Computed values

* 2M-tungsten(IV) sulfide (C2/m), spin-restricted: r2SCAN+rVV10 volume 18.3 Å³ per atom [experimental value: WS2 (R3m): volume = 17.74 Å³/atom (diffraction)]
* CuAu2GeP2 (Pc): r2SCAN+rVV10 formation energy per atom -0.05 eV atom⁻¹
* InGa3S6 (P21): r2SCAN+rVV10 computed energy band gap 2.11 eV
* Fe3NiPd4Al8 (Pm-3m), double counting: fixed, bands: pbesol, kelvin: 600: PBEsol+DMFT at 600 K with a fixed double counting magnetic-ion PDOS normalized to the total DOS at the poorer DMFT gap edge (0 when the gap is absent or determined by a wide band) 0.00 %
* Cr3C2 (trichromium dicarbide) (Pnma), spin-restricted: r2SCAN volume 8.6 Å³ per atom [experimental value: Cr3C2 (Pnma): volume = 8.98 Å³/atom (diffraction)]
* BaWSe4 (Pnma), (011) surface: r2SCAN+rVV10 (remark: perhaps lowered by a distortion) surface energy 0.31 J/m^2
* LaGaTe3 (P4/mmm): r2SCAN+rVV10 volume 29.8 Å³ per atom
* Ra2RhO5 (Pnma): r2SCAN volume 15.9 Å³ per atom
* CsMn2SbBr2 (P-4m2): r2SCAN net magnetic moment μ 0.00 Bohr magnetons per atom
* SiOF2 (Ama2): HSE06 computed smallest direct band-gap energy E_g,dir 8.70 eV
* KTiCd5 (P1): r2SCAN volume 25.1 Å³ per atom
* W2Al4Si (C2/m): r2SCAN mass density 8.23 g/cm^3, cohesive energy of the solid 5.16 eV atom⁻¹, density of states at the Fermi level 0.039 per eV per atom
* TaRhCu (Pnma): the RPA on formation and cohesion (on r2SCAN's orbitals) formation energy in the random phase approximation -0.31 eV atom⁻¹, cohesive energy in the random-phase approximation 5.97 eV atom⁻¹
* AlSb (F-43m): HSE06 computed energy band gap 1.77 eV [experimental value: band gap = 1.58 eV (indirect)]
* SrPdBi2 (Pmm2), spin-restricted: r2SCAN mass density 8.54 g/cm^3, cohesive energy of the solid 3.22 eV atom⁻¹, density of states at the Fermi level 0.495 per eV per atom
* Sc2VCr2Ge4 (Pnma), j: 0.63, double counting: fixed, bands: pbesol, kelvin: 600: PBEsol+DMFT at 600 K with J = 0.63 eV and a fixed double counting, paramagnetic PM-state E_gap (DMFT) 0.0 eV, DFT+DMFT mass enhancement factor 1.64, coefficient of the T-linear electronic heat capacity per formula unit in DMFT 22.8 mJ/(mol K²), DMFT long-time local moment along one axis in the paramagnetic state, maximum over sites 0.87 μ_B, highest DMFT-calculated instantaneous local moment along the quantization axis 2.27 μ_B
* YAuF6 (Pna2_1): r2SCAN+rVV10 net magnetic moment μ 0.00 Bohr magnetons per atom
* NiSc2S4 (Imma): r2SCAN volume 20.1 Å³ per atom
* Ag3VO4 (C2/c): r2SCAN bulk elastic modulus 71 GPa
* NiPd4 (R-3m): r2SCAN net magnetic moment μ 0.47 Bohr magnetons per atom
* Sr4Ca2PbSnO2 (Cmmm): r2SCAN+rVV10 net magnetic moment μ 0.00 Bohr magnetons per atom
* La2FeRhTe6 (P2_1/m): r2SCAN+rVV10 (remark: the magnetic order is undecided) net magnetic moment μ 0.00 Bohr magnetons per atom
* CoS (cobaltous sulfide) (P4_2/mnm), double counting: fixed, bands: r2scan, kelvin: 600: r2SCAN+DMFT at 600 K with a fixed double counting magnetic-ion PDOS normalized to the total DOS at the poorer DMFT gap edge (0 when the gap is absent or determined by a wide band) 0.00 %
* Nb2Mn3Ge (P6_3/mmc): r2SCAN formation energy per atom -0.24 eV atom⁻¹